Bi3SbO7 (#2) was studied in HSE06+D3, where its calculated min. direct gap equals 3.63 eV, its calculated band gap in the presence of spin-orbit coupling equals 3.32 eV, its density equals 9.00 g/cm3 and its energy relative to the most stable decomposition products equals -9 meV per atom. Experiment gives it a band gap of 2.71 eV (powder, UV-vis diffuse reflectance).
α-ZrBa2F8 was studied in DFT-r2SCAN, where its density equals 5.31 g/cm3, its energy relative to the most stable decomposition products equals -22 meV per atom and its cohesive energy equals 5.74 eV/atom.